Calculated properties

When Ga4Se3S (space group Pm, monoclinic) is calculated with PBE+D3(BJ) (remark: doubtful), the static εr is 10.0.

We ran GFN1-xTB (tight binding) on MoWS4 (space group C2/m, monoclinic) (at p = 6 GPa) and found that its calculated electronic band gap is 1.44 eV. Experimentally, MoWS4 (alloy, P63/mmc) at ambient pressure has a band gap of 1.4 eV (photoluminescence at ambient conditions).

We ran r²SCAN on Ru2CoPtAl4 (space group P4/mmm) and found that its mean atomic volume is 13.0 Å^3/atom.

When KZnSb (space group P63mc) is calculated with WC, the calculated electronic band gap is 0.28 eV.

When AlLa5O9 (space group R3, rhombohedral) is calculated with SevenNet-l3i5+D3(BJ) (machine-learned potential), the isotropic shear modulus μ (Hill approximation) is 18.65 GPa, the modulus of elasticity (Hill average) is 52.70 GPa, the C11 is 171.3 GPa, the C12 is 98.74 GPa, the C13 is 70.97 GPa and the C33 is 117.0 GPa.

When an ultrathin sheet of NiBrI is calculated with GGA-PBE, the magnetic moment is 0.67 Bohr magnetons per atom.

We ran GGA-PBEsol on AlMo3C2 MAX phase and found that its N(E) within ~0.4 eV of EF is 0.711 states/eV per atom.

We ran GGA-PBEsol on WC-type niobium(III) nitride (at p = 9 GPa) and found that its relative change in volume ΔV/V0 is -2.492 %.

When SnGe (space group P63mc, hexagonal) (under uniaxial strain of +1.2% in the [0001] direction) is calculated with GFN1-xTB (tight binding), the mean atomic volume is 28.4 Å^3/atom.

When a sheet of MoTe2 (+4.5% uniaxial strain in its plane, at right angles to a shortest lattice vector, other dimensions held) is calculated with LDA, the average nearest-neighbor distance ⟨dNN⟩ is 2.694 angstrom, the thickness t measured between outermost atomic centres is 3.529 angstrom, the minimum first-shell coordination distance d_min of Mo is 2.694 angstrom and the maximum distance from Mo to its first-shell neighbors is 2.721 angstrom.

When Fe3SSe2 (space group P3m1) is calculated with GGA-PBE, the N(E) within ~0.4 eV of EF is 1.104 states/eV per atom, the spin polarisation near the Fermi level is -33.44 % and the maximum site-projected spin moment is 2.768 μ_B.

We ran r²SCAN on Ga4As3Bi (space group Pmm2, orthorhombic) ((001) plane strained biaxially by +1.5%) and found that its lattice parameter a is 4.182 angstrom, its b is 8.384 angstrom, its c lattice constant is 5.759 angstrom, its mass per unit volume is 5.860 g/cm3, its average nearest-neighbor distance ⟨dNN⟩ is 2.506 angstrom and its minimum first-shell coordination distance d_min of As is 2.455 angstrom.